First-principles data

| Formula | Symmetry | System | experiment | Theory | Remark | Result |
|---|---|---|---|---|---|---|
| kagome Fe3Sn2 | - | - | - | r²SCAN+rVV10, corrected for spin-orbit coupling | - | formation energy 0.0 eV atom⁻¹ |
| bismuth silicon oxide | I23, no. 197 | - | shear modulus = 33 GPa, Young's modulus = 84 GPa, Poisson's ratio = 0.28, C12 = 30.2 GPa, C44 = 25 GPa (295 K, piezoelectric resonance) | r2SCAN | - | G (polycrystalline average) 31.2 GPa; polycrystalline elastic modulus E 80.4 GPa; aggregate Poisson's ratio 0.288; elastic stiffness c12 30.5 GPa; elastic stiffness c13 30.5 GPa; elastic stiffness c44 22.8 GPa |
| monoclinic sodium nickelate | - | - | - | RPBE | in its own antiferromagnetic order | total magnetic moment per atom 0.0 μB/atom |
| rock-salt NaCl | Fm-3m | on the r2SCAN structure | refractive index = 1.52 (rock salt, at 2000 nm) | PBEsol | on the structure from r²SCAN, of the electrons alone, at long wavelengths | optical index n 1.60; birefringence magnitude 0.000 |